DFT results

Crystal & Symmetry & Case & measured & Functional & Remark & Result \\
\hline
SnAl₂CaO₆ & R3 & - & - & DFT (r2SCAN) & - & density 4.986 g/cm³; mean distance to the nearest neighbour 1.932 Å; lattice constant a 5.161 Å; lattice constant c 13.37 Å; mean distance from the Al site to its 6 nearest neighbours 1.936 Å \\
ZrBaO₃ & I4/mcm & (001) in-plane biaxial strain of -3% & unstrained ZrBaO3 (cubic perovskite, Pm-3m): smallest direct gap 4.89 eV (UV-visible transmittance) & DSH & - & calculated smallest direct gap 6.214 eV \\
GaSc₃Ca₂Te₈ & Pm & - & - & DFT-PBEsol & doubtful & mean electronic relative permittivity 11.09; long-wavelength refractive index (mean over directions) 3.330 \\
BaScLiSSe2 & Cmcm & +2% biaxial strain in the (100) plane, other dimensions held & - & DFT (r2SCAN) & - & static dielectric constant 19.8 \\
GaCdInF₆ & P312 & (0001) in-plane biaxial strain of +2.4% & - & DFT (r2SCAN) & - & energy relative to the unstrained cell 5.334 meV/atom; mean in-plane stress, positive in tension 2.133 GPa \\
NiAgY & Imma & - & - & DFT (r2SCAN) & - & density of states within about 0.2 eV of the Fermi level 0.624 states/eV per atom; Drude plasma energy (mean over directions) 3.895 eV; resistivity times mean free path, ρλ (mean over directions) 13.94 10⁻¹⁶ Ω m² \\
inverse perovskite SnCa₃O & - & (110) in-plane biaxial strain of +2.25% & - & PET-OMat-S+D3(BJ) (machine-learned potential) & - & lowest optical phonon at the zone centre (negative if imaginary) 100.3 cm⁻¹ \\
Hf₂SnSiO₈ & C2/m & - & - & DFT-PBEsol & - & static dielectric constant 22.3 \\